Simulation summary

IF5 (Cmc21) by CAM-B3LYP => calculated minimum direct band gap 9.727 eV
Gd₂CN₂O₂ (P3̄m1), -0.8% biaxial strain in the (0001) plane by SevenNet-l3i5 (machine-learned potential) => strain energy per atom 1.091 meV/atom, average in-plane stress (tensile positive) -1.494 GPa
InGa₃Al₂N₆ (C222) by GW (G0W0 from PBEsol) => calculated band gap 2.9 eV
Sn4GeSi3 (Cm) by HSE06 (remark: doubtful: it includes the strain energy of another functional's geometry) => heat of formation 0.1 eV/atom
SnCdSSe (P2/m) by r2SCAN => ⟨d_NN⟩ (Cd site, 6-fold coordination) 2.822 Å
Cd₅ZnSTe₅ (P3m1) by r2SCANh => calculated band gap 1.3 eV
W (Pm-3n) by PBEsol => ν (Hill average) 0.304, longitudinal sound velocity v_l (polycrystalline) 5.153 km s⁻¹, polycrystalline shear wave velocity 2.735 km s⁻¹, θ_D^el 361.6 K; vs experimental value: W (Im-3m): Poisson's ratio 0.28 (polycrystal, 295 K), Debye temperature 400 K (low-temperature value); W (Pm-3n): longitudinal speed of sound 4.907 km/s (film, picosecond ultrasonics); W (cubic, Im-3m): transverse speed of sound 2.909 km/s (0 K)
C₂H₆S₂ (P2₁2₁2₁) by r2SCAN+D3(BJ) => average electron effective mass 1.46 mₑ
Pt₃Ni₂Al (Cmmm) by EAM (force field) => softest optical mode frequency at q = 0 (negative if unstable) 73.12 cm^-1
CH3Cl3Sn (Pnma), +1.2% shear strain between [001] and [010] by GLLB-SC => average electron effective mass 0.88 mₑ
Y3PdNiCuSi3 (P-6) by HISS => density of states within about 0.2 eV of the Fermi energy 0.214 states/eV per atom
Ag9NTe3 (Pm-3m) by WC => mean atomic volume 20 Å³ per atom
GeF₄ (C2/c) by HSE06+D3 => calculated band gap 8.3 eV
Fe8Co4PbGe3 (P-43m) by PBEsol => total magnetic moment per atom 1.3 Bohr magnetons per atom
CdZn₂S₃ (P3m1) by HSE06 => mean atomic volume 22 Å³ per atom
NbNi₂Si (Fm3̄m) by r2SCAN => density of states within about 0.2 eV of the Fermi energy 0.469 states/eV per atom, average Fermi velocity 4.811 10⁵ m/s